Calculated properties

We ran PBEsol on a gallium dopant on a zinc site (site 3 of 3) in MgCd2Zn3Te6 (space group Pm) (1 out of 12) and found that its substitutional energy is 0.82 eV. We ran r²SCAN on neutral silicon on the cobalt site in CoIrSi4 (space group P4/mmm) (24 atoms per supercell, pure elements as reference) and found that its defect formation energy is 2.63 eV. When an arsenic dopant on an oxygen site (site 6 of 8) in LaTiNO2 (space group P1) (x_As = 12.5%) is calculated with r²SCAN, the unit-cell edge length a is 5.756 Å, the b-axis length is 5.722 Å, the c lattice constant is 8.179 Å, the mean distance between the dopant and its 2 nearest neighbours is 2.433 Å and the per-atom volume change ΔV/V_0 is 9.039 %. We ran HSE06 on a germanium dopant on an antimony site in ordered In0.25Al0.75P0.5Sb0.5 (space group Cmm2) (1 out of 8) and found that its computed widest DOS gap near the Fermi level E_F is 0.691 eV and its computed E_LUMO − E_HOMO is 0.000 eV. When neutral tantalum on the platinum site in TaRu2Pt (space group P4/mmm) (32 atoms per supercell, pure elements as reference) is calculated with r²SCAN, the defect formation energy is 1.60 eV. When FeCo5 (0 1 0) (space group Cmmm) (t_film = 10.5 Å) is calculated with HSE06 (remark: doubtful: it includes the strain energy of another functional's geometry), the surface formation energy is 1.87 J m⁻². We ran SCAN+rVV10 on CrPS4 (chromium thiophosphate) (space group C2/m) and found that its volume is 20.3 Å3/atom. In experiments on CrPS4 (C2), the volume is 20.16 Å³/atom (diffraction). We ran r²SCAN on Ti4IrCo (space group P4/mmm) and found that its net magnetic moment μ is 0.09 Bohr magnetons per atom. When Ta2VMo3 (1 1 0) (space group P4/mmm) (t_film = 8.9 Å) is calculated with HISS+SOC, the E_vac − E_F is 4.80 eV. When the (100) surface of CrRu3 (space group Imm2) (8.0 Å film) is calculated with HISS (remark: doubtful: it includes the strain energy of another functional's geometry), the surface formation energy is 3.03 J m⁻². When Ca2Pt2Sn (1 0 0) (space group Immm) (t_film = 8.9 Å) is calculated with r²SCAN, the electronic density of states near the Fermi level (within about 0.2 eV) is 0.624 states/eV per atom. We ran HSE06 on the (100) surface of Cu2MnSiS4 (space group I-42m) (5.3 Å film) and found that its computed electronic band gap is 2.86 eV. When ordered PdGe0.5Si0.5 (1 0 0) (space group P21) (t_film = 9.8 Å) is calculated with PBEsol, the computed electronic band gap is 0.00 eV. We ran MACE-MPA-0 (machine-learned potential) on a lead dopant on an arsenic site (site 4 of 4) in Zr7As4 (space group P-1) (1 out of 16) and found that its substitutional energy is 2.64 eV. When an antimony dopant on a hafnium site in 1T-hafnium diselenide (1 out of 9) is calculated with r2SCAN+D3(BJ), the unit-cell edge length a is 3.775 Å, the c lattice constant is 6.185 Å, the mean distance between the dopant and its 6 nearest neighbours is 2.738 Å and the per-atom volume change ΔV/V_0 is 0.897 %. When neutral molybdenum on the selenium site (site 3 of 5) in ordered MoS0.5Se1.25Te0.25 (space group P3m1) (periodic cell with 36 atoms) is calculated with PBEsol (remark: doubtful: the moment doesn't fit the electron count, so bands are partly filled on this k-mesh), the net spin magnetization integrated over the cell is 1.486 Bohr magnetons and the maximum atom-resolved spin moment is 0.865 Bohr magnetons.